Computed values

Crystal & Space group & System & Functional & Remark & Result & experiment \\
\hline
tetragonal CaMnSb$_{2}$ & P4/nmm, No. 129 & - & GGA-PBEsol & - & isotropic shear modulus μ (Hill approximation) 12.73 GPa; E$_{VRH}$ 35.02 GPa; max. atomic spin moment m$_{s}$ 3.439 μB; Poisson's ratio ν$_{H}$ in the Hill approximation 0.376 & - \\
rhombohedral CoFe$_{6}$ & R$\bar{3}$m, No. 166 & - & r²SCAN & - & DOS within ~0.2 eV of E$_{F}$ 1.608 states/eV per atom & - \\
tetragonal Al$_{2}$STe & P4/mmm, No. 123 & - & r²SCAN & - & mass density 4.133 g/cc; mean nearest-neighbour distance 2.777 Å; a-axis lattice constant 3.931 Å; c 5.553 Å; Al-site bond length averaged over the 6 nearest neighbours 2.779 Å & - \\
fcc Co & - & uniaxial strain ε = -2% along [001] & EAM (force field) & - & volume 11.3 Å^3/atom & unstrained Co (Fm-3m): volume 11.13 Å³/atom (291 K, diffraction) \\
orthorhombic In$_{2}$Se & Fmm2, No. 42 & 1.5 GPa & HSE & - & DOS within ~0.2 eV of E$_{F}$ 0.298 states/eV per atom; mean Fermi velocity ⟨v$_{F}$⟩ 8.488 10⁵ m/s & - \\
tetragonal LaPb$_{2}$Pt$_{2}$ & P4/nmm, No. 129 & - & r²SCAN & - & ΔE$_{f}$ -0.66 eV per atom & - \\
tetragonal Al$_{3}$Mn & P4$_{2}$/mnm, No. 136 & - & PBEsol+SOC & - & DOS within ~0.4 eV of E$_{F}$ 0.394 states/eV per atom; max. atomic spin moment m$_{s}$ 0.958 μB; largest absolute orbital contribution to an atom's magnetic moment 0.013 μB & - \\
tetragonal Al$_{4}$AsInP$_{4}$ & I$\bar{4}$, No. 82 & in the GaAl$_{4}$P$_{4}$As lattice & GGA-PBEsol & - & isotropic shear modulus μ (Hill approximation) 41.19 GPa; E$_{VRH}$ 108.1 GPa; c$_{11}$ 141.5 GPa; c$_{12}$ 67.43 GPa; c$_{13}$ 78.05 GPa & - \\
monoclinic C$_{2}$H$_{3}$CuClN & P2$_{1}$/m, No. 11 & in the C$_{2}$H$_{3}$AuClN lattice & HSE06+D3(BJ) & - & calculated E$_{g}$ (direct) 4.469 eV; median energy of optical transitions 9.902 eV & - \\
orthorhombic Co$_{2}$Si$_{2}$U & Fmmm, No. 69 & - & PBEsol+SOC & - & DOS within ~0.4 eV of E$_{F}$ 1.567 states/eV per atom; max. atomic spin moment m$_{s}$ 0.990 μB; largest absolute orbital contribution to an atom's magnetic moment 1.447 μB & - \\
cubic GaSe & Fm$\bar{3}$m, No. 225 & - & r²SCAN & - & bulk elastic modulus 66 GPa & GaSe (P-6m2): bulk modulus 35.5 GPa (synchrotron X-ray diffraction in a diamond anvil cell) \\
tetragonal Cs$_{2}$F$_{2}$I$_{4}$Re & I4/mmm, No. 139 & - & BEEF-vdW & - & max. atomic spin moment m$_{s}$ 2.387 μB & - \\
rhombohedral InN$_{4}$Sc$_{3}$ & R3m, No. 160 & (0001) in-plane biaxial strain of +3.6% & r²SCAN & - & strain perpendicular to the (0001) plane -2.851 % & - \\
hexagonal Mn$_{7}$Pt & P$\bar{6}$m2, No. 187 & - & HSE & - & DOS within ~0.2 eV of E$_{F}$ 0.814 states/eV per atom & - \\
hexagonal Ga$_{2}$La$_{3}$RuZn$_{3}$ & P$\bar{6}$2m, No. 189 & - & r2SCAN+SOC & - & ΔE$_{f}$ -0.45 eV per atom & - \\
tetragonal FeNiPt$_{2}$ & P4/mmm, No. 123 & under uniaxial strain of +1% in the [100] direction, other dimensions fixed & MACE-MPA-0 (machine-learned potential) & - & E(ε) − E(0) 1.420 meV/atom; applied uniaxial stress (σ > 0 for tension) 3.259 GPa & - \\
tetragonal O$_{9}$Pb$_{2}$SnZr$_{3}$ & P4/mmm, No. 123 & - & r²SCAN & doubtful & electron effective mass 0.28 m_0 & - \\
orthorhombic CLu$_{4}$Se$_{3}$ & Cmmm, No. 65 & in the Lu$_{4}$CS$_{3}$ lattice & GGA-PBEsol & - & calculated band gap 0.00 eV & - \\
tetragonal Al$_{3}$NiRu$_{2}$ & P4/mmm, No. 123 & uniaxial strain ε = -0.8% along [001] & GGA-PBEsol & - & volume 12.7 Å^3/atom & - \\
cubic F$_{6}$PtSr & Fm$\bar{3}$m, No. 225 & (001) in-plane biaxial strain of +1.5% & HSE & doubtful & electron effective mass 1.59 m_0 & - \\
TaPt3Se8 & C2/m & at 8 GPa & mBEEF & - & DOS within ~0.4 eV of E$_{F}$ 0.311 states/eV per atom & - \\
hexagonal LaO$_{3}$Y & P$\bar{6}$m2, No. 187 & biaxially strained by +1.6% in the (0001) plane, cell otherwise fixed & RS-DDH & - & calculated E$_{g}$ (direct) 4.436 eV & - \\
rhombohedral SbSe$_{2}$Tl & R$\bar{3}$m, No. 166 & - & PET-OMat-S (machine-learned potential) & - & volume 29.4 Å^3/atom & SbSe2Tl (Cmmm): volume 28.21 Å³/atom (diffraction) \\
tetragonal Fe$_{6}$IrW & P4/mmm, No. 123 & - & r²SCAN & - & volume 12.6 Å^3/atom & - \\
rhombohedral B$_{2}$CrGaO$_{6}$ & R$\bar{3}$, No. 148 & uniaxial strain ε = +1.5% along [0001] & AK13 & - & net magnetic moment μ 0.30 μ_B/atom & - \\
monoclinic AlAs$_{3}$BGa & Cm, No. 8 & - & GGA-PBEsol & - & aggregate compressional wave velocity V$_{P}$ 5.783 km s⁻¹; polycrystalline transverse sound velocity 3.395 km s⁻¹; θ$_{D}$ from elastic constants 417.3 K & - \\
triclinic C$_{7}$H$_{9}$NO$_{2}$S & P1, No. 1 & 2 GPa & rev-vdW-DF2 & doubtful & electron effective mass 2.17 m_0 & - \\
triclinic NaO$_{12}$SbV$_{4}$ & P$\bar{1}$, No. 2 & (001) in-plane biaxial strain of +1% & GGA-PBEsol & - & volume 14.4 Å^3/atom & - \\
orthorhombic Co$_{2}$NiPdPt$_{4}$ & Amm2, No. 38 & - & HSE & - & calculated band gap 0.00 eV & - \\
tetragonal CCu$_{3}$S$_{4}$ & I$\bar{4}$2m, No. 121 & uniaxial strain ε = +0.5% along [001] & HISS & - & E(ε) − E(0) 0.117 meV/atom; applied uniaxial stress (σ > 0 for tension) 0.372 GPa & - \\
InGa7Se7S & P3m1 & +2% biaxial strain in the (0001) plane & r2SCAN+D3(BJ) & - & electron effective mass 0.14 m_0 & - \\
K2NaHfOF5 & I4mm & - & SevenNet-l3i5 (machine-learned potential) & - & volume 16.6 Å^3/atom & - \\